DFT results

Q: What does rigid-ion Morse (force field) give for BaSrZrSnO₆ (space group F-43m, no. 216) ((001) in-plane biaxial strain of +0.8%)?
A: The cell volume per atom is 14.3 Å^3/atom.

Task: estimate the PBE result for Ta₂CS (space group R-3m, no. 166) ((10-10) in-plane biaxial strain of -3.6%).
Answer: cell volume per atom 13.2 Å^3/atom

Task: estimate the PBEsol result for AgHV2O6 (space group R3).
Answer: cell volume per atom 10.4 Å^3/atom

Q: What does revPBE+D3(BJ) give for InAlPSb (space group Pmm2, no. 25)?
A: The cell volume per atom is 26.6 Å^3/atom.

Task: estimate the r2SCAN result for HfWO₄ (space group P2₁, no. 4).
Answer: cell volume per atom 10.9 Å^3/atom

Q: What does PBE give for In₃Al₂BP₆ (space group Cm, no. 8)?
A: The cell volume per atom is 21.7 Å^3/atom.

Q: What does PET-MAD-S 1.6 (machine-learned potential) give for InTiCN (space group R3m)?
A: The cell volume per atom is 11.5 Å^3/atom.

Task: estimate the rev-vdW-DF2 result for W₂Se₃Te (space group P3m1, no. 156) (P3m1 ordering, 6% unlike pairs).
Answer: cell volume per atom 21.7 Å^3/atom

Task: estimate the PBEsol result for Ga₃PAsSb (space group P3m1, no. 156).
Answer: cell volume per atom 23.7 Å^3/atom

Task: estimate the r2SCAN result for ZrVTi₂Ge₂Si₆ (space group C2, no. 5).
Answer: cell volume per atom 14.7 Å^3/atom

Q: What does PBE give for In3P2As (space group I-4m2)?
A: The cell volume per atom is 27.3 Å^3/atom.

Experiment gives CuSe (P63/mmc) a volume of 19.31 Å³/atom (diffraction).
Q: What does r2SCAN give for klockmannite CuSe (space group P63/mmc)?
A: The cell volume per atom is 19.9 Å^3/atom.

Q: What does PET-OMAD-S (machine-learned potential) give for YScBN₃ (space group I4mm, no. 107)?
A: The cell volume per atom is 11.6 Å^3/atom.

Q: What does revPBE+D3(BJ) give for SnSi₂O₆ (space group C2, no. 5) ((100) in-plane biaxial strain of -2.4%)?
A: The cell volume per atom is 13.1 Å^3/atom.

Measurements on PtIn2 (Fm-3m) find a volume of 21.37 Å³/atom (diffraction).
Task: estimate the PET-OMat-S (machine-learned potential) result for PtIn₂ (space group Fm-3m, no. 225).
Answer: cell volume per atom 22.5 Å^3/atom

When VSi2 (P6422) is measured, the volume is 12.82 Å³/atom (diffraction).
Q: What does LDA give for C40 VSi₂ (space group P6₄22, no. 181)?
A: The cell volume per atom is 12.2 Å^3/atom.